DFT results

trigonal cadmium zinc telluride (CdZnTe2) [P3m1], -0.8% (0001) biaxial strain by PBE+D3(BJ) → theoretical minimum direct band gap 0.870 eV
tetragonal strontium lead tin oxide (Sr2PbSnO6) [I4/m], P = 6 GPa by HSE06@PBE → theoretical minimum direct band gap 2.254 eV
sellaite (MgF2), same cell size and shape as FeF2 by WC → theoretical minimum direct band gap 6.341 eV [lab value: unstrained MgF2 (P42/mnm): band gap 12.4 eV (reflectance)]
orthorhombic HfTi2SiO8 [Pmmm], same cell size and shape as HfTi2GeO8 by r2SCAN+rVV10 → theoretical minimum direct band gap 1.720 eV
monoclinic hafnium platinum sulfide (HfPtS4) [P2/m], -1.5% uniaxial deformation along [100] by PBE+D3(BJ) → theoretical minimum direct band gap 0.877 eV
WMoO6 [Imma] by PBE0@PBE → theoretical minimum direct band gap 2.400 eV
trigonal indium gallium aluminum nitride (InGaAlN3) [P3m1] by GW (G0W0 from PBE) → theoretical minimum direct band gap 1.266 eV
w-BN [P63mc], +2% uniaxial strain along [11-20] by GLLB-SC → theoretical minimum direct band gap 10.58 eV [lab value: BN (hexagonal layered, P63/mmc): smallest direct gap 6.36 eV (film, 300 K, photocurrent excitation spectroscopy)]
tetragonal rubidium mercury fluoride (Rb2HgF4) [I4/mmm], P = 1 GPa by HSE06@PBE → theoretical minimum direct band gap 5.315 eV
trigonal lithium rhodium gallium oxide (Li2RhGaO4) [P-3m1] by AM05 → theoretical minimum direct band gap 0.468 eV
hexagonal GeSiC2 [P-6m2], P = 2 GPa by GFN1-xTB (tight binding) (remark: doubtful: it relaxed to a cell whose proportions differ from the given one's by over 8%) → theoretical minimum direct band gap 2.133 eV
hexagonal barium tin sulfide (BaSnS3) [P63/mmc] by PBE → theoretical minimum direct band gap 0.563 eV
monoclinic AlB2N3 [Cm], P = 3 GPa by r2SCAN+rVV10 → theoretical minimum direct band gap 4.062 eV
trigonal indium gallium aluminum arsenide (InGaAlAs3) [P3m1] by PBEsol0 → theoretical minimum direct band gap 1.410 eV
hexagonal tungsten molybdenum sulfide (W3MoS8) [P-6m2], +1.2% uniaxial deformation along [0001] by LDA → theoretical minimum direct band gap 1.511 eV [lab value: Mo0.25W0.75S2 (alloy, P63/mmc): optical gap 1.9 eV (1 layer, reflectance contrast at room temperature)]
orthorhombic zinc tin oxide (ZnSnO2) [Imma] by HSE06 → theoretical minimum direct band gap 2.693 eV